Simulation summary

Within r²SCAN, LiHfIrGe (lithium hafnium iridium germanide) (F-43m) (remark: without LO-TO splitting) is found to have a highest-frequency Γ mode without LO–TO splitting of 397 cm^-1.
Within PET-OMat-S (machine-learned potential), the Ti-Zn-Ga compound Ti6ZnGa (Pm-3) (remark: without LO-TO splitting) is found to have a highest-frequency Γ mode without LO–TO splitting of 320 cm^-1.
Within PBEsol, ZrV5Cr2 (I4/mmm) (remark: without LO-TO splitting) is found to have a highest-frequency Γ mode without LO–TO splitting of 292 cm^-1.
the Mn-Ir-Ga-Al compound Mn2Ir4GaAl (P4/mmm) was studied in PBEsol (remark: without LO-TO splitting), where its highest-frequency Γ mode without LO–TO splitting equals 351 cm^-1.
BaZrV2O8 (barium zirconium vanadium oxide) (P-3m1) was studied in PET-OMat-S (machine-learned potential) (remark: without LO-TO splitting), where its highest-frequency Γ mode without LO–TO splitting equals 944 cm^-1.
Ge4 Se1 Sn2 Te5 (C2/m) was studied in SevenNet-0 (machine-learned potential) (remark: without LO-TO splitting), where its highest-frequency Γ mode without LO–TO splitting equals 153 cm^-1.
Within PET-OMat-S (machine-learned potential), USi2 (uranium silicide) (Cmmm) (remark: without LO-TO splitting) is found to have a highest-frequency Γ mode without LO–TO splitting of 343 cm^-1.
Within r²SCAN+D3(BJ), C22H8NiO6S12 (P2_1/c) (at 1.5 GPa) (remark: without LO-TO splitting) is found to have a highest-frequency Γ mode without LO–TO splitting of 3248 cm^-1.
C5H6O2 (P2_1/c) (at 3 GPa) was studied in r²SCAN+D3(BJ) (remark: without LO-TO splitting), where its highest-frequency Γ mode without LO–TO splitting equals 3246 cm^-1.
La2 N4 Nb1 O2 Ta1 (Pm) was studied in PBEsol (remark: without LO-TO splitting), where its highest-frequency Γ mode without LO–TO splitting equals 891 cm^-1.
Within SevenNet-0 (machine-learned potential), the Mn-Co-Cd compound Mn2CoCd (F-43m) (remark: not the ground state; without LO-TO splitting) is found to have a highest-frequency Γ mode without LO–TO splitting of 202 cm^-1.
Within PET-OMat-S (machine-learned potential), the Mn-Fe-Pt-Ni compound MnFe2Pt2Ni5 (P4mm) (remark: without LO-TO splitting) is found to have a highest-frequency Γ mode without LO–TO splitting of 266 cm^-1.
the Nb-Co-Pt-Al compound NbCoPtAl (F-43m) was studied in MACE-MPA-0 (machine-learned potential) (remark: without LO-TO splitting), where its highest-frequency Γ mode without LO–TO splitting equals 258 cm^-1.
Within SevenNet-l3i5 (machine-learned potential), the Nb-Co-Mo compound Nb2CoMo6 (C2/m) (remark: without LO-TO splitting) is found to have a highest-frequency Γ mode without LO–TO splitting of 236 cm^-1.
Within PET-OMat-S+D3(BJ) (machine-learned potential), Al3 Se2 Te1 (C2/m) (remark: without LO-TO splitting) is found to have a highest-frequency Γ mode without LO–TO splitting of 453 cm^-1.
Within r²SCAN+D3(BJ), C12H12N2Te2 (P-1) (remark: without LO-TO splitting) is found to have a highest-frequency Γ mode without LO–TO splitting of 3198 cm^-1.
Within PBEsol, O2 Si1 (I4_1/amd) (started as anatase) (remark: without LO-TO splitting) is found to have a highest-frequency Γ mode without LO–TO splitting of 916 cm^-1. In the lab, O2 Si1 (rutile (stishovite), P42/mnm) shows a highest zone-centre phonon of 967 cm⁻¹ (Raman scattering).
the Sr-Rh-Fe compound Sr2Rh2Fe (Immm) was studied in PET-OMat-S (machine-learned potential) (remark: not the ground state; without LO-TO splitting), where its highest-frequency Γ mode without LO–TO splitting equals 195 cm^-1.
Within PBEsol+D3(BJ), ZnHgSe2 (zinc mercury selenide) (P-4m2) (remark: without LO-TO splitting) is found to have a highest-frequency Γ mode without LO–TO splitting of 248 cm^-1.
Sc3BiTe2 (Immm) was studied in PET-OMAD-S (machine-learned potential) (remark: without LO-TO splitting), where its highest-frequency Γ mode without LO–TO splitting equals 224 cm^-1.
CuInCl4 (copper indium chloride) (C2/m) was studied in optB88-vdW (remark: without LO-TO splitting), where its highest-frequency Γ mode without LO–TO splitting equals 279 cm^-1.
Within HSE06, MoReGaC (P-3m1) (remark: without LO-TO splitting) is found to have a highest-frequency Γ mode without LO–TO splitting of 619 cm^-1.
D022 TiAl3 (I4/mmm) was studied in r²SCAN (remark: without LO-TO splitting), where its highest-frequency Γ mode without LO–TO splitting equals 362 cm^-1.
K3 Mg1 O12 Sb3 Zn2 (C2) was studied in SevenNet-l3i5 (machine-learned potential) (remark: without LO-TO splitting), where its highest-frequency Γ mode without LO–TO splitting equals 774 cm^-1.